DFT results

- ordered Cd0.5Zn0.5S0.5Se0.5 (#26): r²SCAN lattice constant a 4.021 Å, lattice constant b 7.091 Å, lattice constant c 6.716 Å, density 5.009 g/cm³, mean distance to the nearest neighbour 2.435 Å, shortest distance between two atoms 2.373 Å
- As2Ga3P (#156), N-for-P substitution (site 1 of 2), 1 in 6: GGA-PBEsol lattice constant a 3.914 Å, lattice constant c 19.20 Å, mean distance from the doped site to its 4 nearest neighbours 2.060 Å, change in volume per atom -2.542 %
- beta-Ge3N4: r²SCAN lattice constant a 8.052 Å, lattice constant c 3.083 Å, density 5.256 g/cm³, mean distance to the nearest neighbour 1.836 Å, shortest distance between two atoms 1.833 Å [measured: a = 8.032 Å (powder diffraction); Ge3N4 (phase not stated): density = 5.25 g/cm³ (300 K)]
- t-HfO2: GGA-PBEsol lattice constant a 3.552 Å, lattice constant c 5.147 Å, density 10.77 g/cm³ [measured: HfO2 (phase not stated): density = 10.2 g/cm³]